HSE06@PBE gives MgCd₂SnO₄ (Amm2, no. 38) a computed smallest direct gap of 1.164 eV.
PBE0@PBE gives Si₃CO₈ (C2, no. 5) (-0.75% (001) biaxial strain) a computed smallest direct gap of 8.699 eV.
Measurements on unstrained SnSe2 (CdI2 type (C6), P-3m1) find a smallest direct gap of 1.62 eV (direct transition, optical absorption). HSE06@PBE predicts that 1T-tin(IV) selenide (+3% strain along the [11̄00] axis, no transverse cell relaxation) has a computed smallest direct gap of 1.177 eV.
HSE06 predicts that Sr2TiSnO6 (I4/m) has a computed smallest direct gap of 4.473 eV.
mBJ gives ScCu₂AlO₄ (P3̄m1, no. 164) (cell parameters taken from ScCu₂GaO₄) a computed smallest direct gap of 2.469 eV.
In the lab, unstrained InAs (F-43m) shows a band gap of 0.36 eV. PBE0 gives zinc-blende InAs (F-43m) (-0.8% biaxial strain in the (001) plane) a computed smallest direct gap of 0.504 eV.
HSE06@PBE gives LiPt₂S₃ (R3̄m, no. 166) a computed smallest direct gap of 1.584 eV.
GW (G₀W₀@PBE) gives SnSiC₂ (P4̄m2, no. 115) (-1.5% (110) biaxial strain) a computed smallest direct gap of 2.636 eV.
HSE06 gives HfZrSSe₃ (P3m1, no. 156) (-0.75% (0001) biaxial strain) a computed smallest direct gap of 1.661 eV.
LDA gives HfTiO₄ (hafnium titanate) (P4/mmm, no. 123) a computed smallest direct gap of 1.297 eV.
HSE06 gives Cd₃S₂Se (P3m1, no. 156) (at a pressure of 3 GPa) a computed smallest direct gap of 1.549 eV.
HSEsol gives TiSiN₂O (Cc, no. 9) (+1% [001] uniaxial strain) a computed smallest direct gap of 3.751 eV.
PBEsol gives Mg₃Al₂N₄ (C2/c, no. 15) a computed smallest direct gap of 2.779 eV.
PBEsol gives Pb₃Ti₂SnO₉ (P4mm, no. 99) a computed smallest direct gap of 2.079 eV.
HSE06@PBE predicts that SnGe₃O₈ (P2, no. 3) (-1% [001] uniaxial strain) has a computed smallest direct gap of 3.466 eV.
HSE06@PBE gives HfSn₃O₈ (Pmmm, no. 47) (+3% (010) biaxial strain) a computed smallest direct gap of 2.849 eV.